First-principles data

At the r2SCAN+rVV10 level, HfSeTe (space group P3m1) shows a mean atomic volume of 28.0 Å^3/atom.

At the DFT-r2SCAN level, NaScSTe (space group Cc) shows a mean atomic volume of 25.8 Å^3/atom.

At the AM05 level, Zr6Al3CN2 (space group C2/m) shows a mean atomic volume of 16.4 Å^3/atom.

According to DFT-HSE06, Ca2Ag3In (space group Cm) has a mean atomic volume of 24.7 Å^3/atom.

At the SOGGA11 level, Cd9InSb2 (space group P-3m1) shows a mean atomic volume of 25.7 Å^3/atom.

At the MS-PBEl level, CsKBiF6 (space group P3m1) shows a mean atomic volume of 20.8 Å^3/atom.

At the DFT-HSE06 level, ordered Zr0.5Ti0.5NiGe2 (space group P4mm) (under 20 GPa pressure) shows a mean atomic volume of 13.5 Å^3/atom.

At the DFT-PBEsol level, AgTlTe (space group Pnma) shows a mean atomic volume of 26.8 Å^3/atom. Experimentally, it has a volume of 27.44 Å³/atom (diffraction).

According to DFT-PBEsol, ScAl5N6 (space group P-4m2) (-1.6% biaxial strain in the (110) plane) has a mean atomic volume of 10.9 Å^3/atom.

At the DFT-PBEsol level, CuAu-ordered InGaP2 (space group P-4m2) (+0.5% uniaxial strain along [001]) shows a mean atomic volume of 22.7 Å^3/atom.

According to CHGNet 0.3.0+D3(BJ) (machine-learned potential), As2SSe2 (space group R-3m) (+1.5% equibiaxial strain in (0001)) has a mean atomic volume of 21.7 Å^3/atom.

At the DFT-PBEsol level, Y2Ag2Te (space group Amm2) shows a mean atomic volume of 25.5 Å^3/atom.